Computed values

crystal & space group & method & bulk modulus [GPa] & lab value \\
\hline
HZn2BO4 & P21 & GGA-PBEsol & 30 & - \\
ScTeSe & No. 63 & PET-OMAD-S (machine-learned potential) & 47 & - \\
manganese telluride (MnTe) & No. 216 & HSE & 41 & MnTe (F-43m): bulk modulus = 37 GPa (film, from Brillouin-scattering elastic constants) \\
Li₄Ba₂SrCaBi₄ & No. 12 & DFT-LDA & 36 & - \\